Simulation summary

| Compound | Space group | System | expt. | Functional | Conduction-electron plasma energy [eV] |
|---|---|---|---|---|---|
| rhombohedral Mg<sub>13</sub>GeO<sub>12</sub> | R-3m | - | - | r²SCAN, from the optical spectrum | 3.28 |
| trigonal Hf<sub>5</sub>C<sub>4</sub>Cl<sub>2</sub> | P-3m1 | - | - | r²SCAN, from the optical spectrum | 2.65 |
| orthorhombic Sr<sub>2</sub>CuAlO<sub>5</sub> | Ima2 | wavelength: 555, thickness: 200 | - | r²SCAN, from the optical spectrum | 1.61 |
| tetragonal AgCuZnGaS<sub>4</sub> | I-4 | - | - | r²SCAN+rVV10, from the optical spectrum | 2.34 |
| bcc W | - | - | plasma energy 6.2 eV (295 K, Drude fit) | r²SCAN, from the optical spectrum | 7.52 |
| cubic ZnHf<sub>2</sub>Se<sub>4</sub> | Fd-3m | - | - | r²SCAN, from the optical spectrum | 3.06 |
| tetragonal Rb<sub>7</sub>Na<sub>6</sub>Cu<sub>30</sub>Au<sub>14</sub> | P4/mmm | wavelength: 633, thickness: 10 | - | r²SCAN, from the optical spectrum | 3.91 |
| PdAl4 | Ccce | - | - | r²SCAN, from the optical spectrum | 6.89 |
| orthorhombic Rb<sub>3</sub>CuAu<sub>3</sub> | Cmcm | - | - | r²SCAN, from the optical spectrum | 3.36 |
| hexagonal NiCuSi | P6<sub>3</sub>/mmc | - | - | r²SCAN, from the optical spectrum | 6.75 |
| tetragonal CuPb<sub>2</sub> | P4<sub>2</sub>/mnm | - | - | r²SCAN, from the optical spectrum | 6.73 |
| tetragonal Ca<sub>4</sub>AcIr | I4/m | - | - | r²SCAN, from the optical spectrum | 2.93 |
| rhombohedral LiPd<sub>2</sub>Al<sub>4</sub> | R-3m | wavelength: 800, thickness: 10 | - | PBEsol, from the optical spectrum | 7.60 |
| KNaCaCuO2 | I-4m2 | - | - | r²SCAN, from the optical spectrum | 2.57 |
| monoclinic Sc<sub>3</sub>Zr<sub>3</sub>TaN<sub>8</sub> | C2/m | - | - | r²SCAN, from the optical spectrum | 4.69 |
| tetragonal TiOF | P4/mmm | - | - | r²SCAN, from the optical spectrum | 4.86 |
| tetragonal ordered Ag<sub>4</sub>Br<sub>0.5</sub>Cl<sub>0.5</sub> | P4/nmm | - | - | r²SCAN, from the optical spectrum | 4.22 |
| orthorhombic Cs<sub>5</sub>RbO | Immm | - | - | r²SCAN, from the optical spectrum | 1.65 |
| monoclinic Pt<sub>2</sub>Te<sub>13</sub> | P2<sub>1</sub>/m | wavelength: 633, thickness: 10 | - | r²SCAN, from the optical spectrum | 3.19 |
| Ge2S3 | P63/mmc | - | - | r²SCAN, from the optical spectrum | 3.82 |
| filled skutterudite LaFe<sub>4</sub>P<sub>12</sub> | - | wavelength: 633, thickness: 10 | - | r²SCAN, from the optical spectrum | 1.60 |
| tetragonal LiYSnBi | P4/nmm | wavelength: 1550, thickness: 10 | - | r²SCAN, from the optical spectrum | 4.31 |
| rhombohedral Ba<sub>3</sub>La<sub>2</sub>Ge<sub>2</sub>Te<sub>4</sub> | R3m | - | - | r²SCAN+rVV10, from the optical spectrum | 2.33 |
| tetragonal CsLiCu<sub>2</sub>Se<sub>3</sub> | P4<sub>2</sub>/mmc | - | - | r²SCAN, from the optical spectrum | 2.41 |